Crystal; Symmetry; System; Functional; Remark; Result; experimental value
Ga2Al2N3As; P3m1; Mg substituting for Al (next to 4 N), 1 in 8; GGA-PBE; -; density of states within about 0.4 eV of the Fermi level 0.079 states/eV per atom; -
hexagonal TiMoSe₂Te₂; P6̄m2, #187; neutral tellurium vacancy, 24-atom host supercell; DFT-LDA; -; density of states within about 0.4 eV of the Fermi level 0.454 states/eV per atom; -
MgB2Si2; Pnnm; -; revPBE; -; density of states within about 0.4 eV of the Fermi level 0.276 states/eV per atom; -
rhombohedral Hf₂Ti₂C₃N; R3m, #160; -; LAK; -; density of states within about 0.4 eV of the Fermi level 0.168 states/eV per atom; -
tetragonal Si₂GeC; P4̄m2, #115; -; GGA-PBEsol; -; "density of states within about 0.4 eV of the Fermi level 0.191 states/eV per atom; highest zone-centre vibration of the computed cell 610.1 cm⁻¹"; -
ZrWS2; Pmm2; neutral Zr-on-W antisite, 32-atom cell; revPBE; -; density of states within about 0.4 eV of the Fermi level 0.520 states/eV per atom; -
Zr2Pt3S3Se7; P3m1; -; PBE+D3(BJ); -; density of states within about 0.4 eV of the Fermi level 0.175 states/eV per atom; -
face-centered cubic Pt; -; neutral hydrogen interstitial, 27-atom host supercell; DFT-LDA; -; density of states within about 0.4 eV of the Fermi level 1.480 states/eV per atom; -
rhombohedral HfZrCN; R3m, #160; molybdenum-for-hafnium substitution, substitution level 1/7; r2SCAN+SOC; -; density of states within about 0.4 eV of the Fermi level 0.214 states/eV per atom; -
NbSSe; -; two-dimensional crystal; GGA-PBE; doubtful; density of states within about 0.4 eV of the Fermi level 0.648 states/eV per atom; -
full-Heusler MnFe₂Si; -; -; GGA-PBEsol; doubtful: the average over energy may be far from the value at the Fermi level itself, and can even change the other way; density of states within about 0.4 eV of the Fermi level 0.821 states/eV per atom; -
FeB-type TiSi; -; -; rSCAN; -; density of states within about 0.4 eV of the Fermi level 0.366 states/eV per atom; -
Fe3Co4Ni5; Pmmm; Ga substituting for Ni (site 3 of 3), 20% Ga; RPBE; -; "density of states within about 0.4 eV of the Fermi level 0.882 states/eV per atom; spin polarisation near the Fermi level -53.95 %; net spin moment of the cell 16.47 μB; largest spin moment on one atom 2.710 μB"; -
tetragonal HfNbC₂; P4/mmm, #123; -; rev-vdW-DF2; -; density of states within about 0.4 eV of the Fermi level 0.279 states/eV per atom; -
tr6-CaSi₂; -; lanthanum-for-calcium substitution, substitution level 1/8; GGA-PBEsol; -; density of states within about 0.4 eV of the Fermi level 0.250 states/eV per atom; -
rhombohedral AlNbN₂; R3̄m, #166; neutral niobium vacancy, 28-atom host supercell; PW91; -; density of states within about 0.4 eV of the Fermi level 0.250 states/eV per atom; -
hexagonal MnRhAs; P6̄2m, #189; -; DFT-LDA; -; "density of states within about 0.4 eV of the Fermi level 0.584 states/eV per atom; spin polarisation near the Fermi level -52.48 %; largest spin moment on one atom 3.132 μB"; ordered moment 3.55 μB (hexagonal Fe2P-type, for Mn, 6 K, neutron diffraction)
hexagonal ordered K₀.₅Na₀.₅Au₂; P6₃mc, #186; -; r²SCAN; -; density of states within about 0.4 eV of the Fermi level 0.230 states/eV per atom; -
cubic ordered Mn₂RuSi₀.₂₅Ge₀.₇₅; P4̄3m, #215; -; rev-vdW-DF2; doubtful; "density of states within about 0.4 eV of the Fermi level 0.521 states/eV per atom; largest spin moment on one atom 2.667 μB"; -
cubic Co₃NiSi₈; Pm3̄m, #221; neutral silicon vacancy, 24-atom host supercell; DFT-LDA; -; density of states within about 0.4 eV of the Fermi level 0.365 states/eV per atom; -
hexagonal MoNbTe₄; P6̄m2, #187; tungsten-for-molybdenum substitution, substitution level 1/4; DFT-LDA; -; density of states within about 0.4 eV of the Fermi level 0.458 states/eV per atom; -
Zr₂CS MAX phase; -; nitrogen-for-carbon substitution, 25% N doping; GGA-PBEsol; -; density of states within about 0.4 eV of the Fermi level 0.285 states/eV per atom; -
tetragonal Ca₂CuAl₇; P4mm, #99; -; r²SCAN; -; density of states within about 0.4 eV of the Fermi level 0.241 states/eV per atom; -
cubic Ca₂CrReO₆; Fm3̄m, #225; -; PW91; doubtful; "density of states within about 0.4 eV of the Fermi level 0.220 states/eV per atom; spin polarisation near the Fermi level -84.66 %; largest spin moment on one atom 2.278 μB"; -
cubic Fe₇Co; Im3̄m, #229; nickel-for-cobalt substitution, substitution level 1/4; GGA-PBEsol; -; "density of states within about 0.4 eV of the Fermi level 0.878 states/eV per atom; spin polarisation near the Fermi level 10.81 %; net spin moment of the cell 70.56 μB; largest spin moment on one atom 2.372 μB"; -
tetragonal CoNiSi₄; P4/mmm, #123; manganese-for-cobalt substitution, substitution level 1/4; revPBE; -; density of states within about 0.4 eV of the Fermi level 0.296 states/eV per atom; -
LuBa2Cu3O6; P4/mmm; -; r²SCAN; -; density of states within about 0.4 eV of the Fermi level 0.359 states/eV per atom; -
TaMoS2Se2; P-6m2; Bi substituting for Ta, 1 in 4; r2SCAN+D3(BJ); -; density of states within about 0.4 eV of the Fermi level 0.229 states/eV per atom; -
FeB4; Pnnm; -; DFT-LDA; -; density of states within about 0.4 eV of the Fermi level 0.370 states/eV per atom; -
orthorhombic HfZrC; Pmn2₁, #31; yttrium-for-hafnium substitution, substitution level 1/8; r²SCAN; -; density of states within about 0.4 eV of the Fermi level 0.613 states/eV per atom; -
cubic Mg₃Ni₂₀B₆; Fm3̄m, #225; platinum-for-nickel substitution (14-fold site), substitution level 1/20; r²SCAN; doubtful; density of states within about 0.4 eV of the Fermi level 0.677 states/eV per atom; -
Pt3Te2Se2S2; P1; -; r²SCAN; doubtful; density of states within about 0.4 eV of the Fermi level 0.222 states/eV per atom; -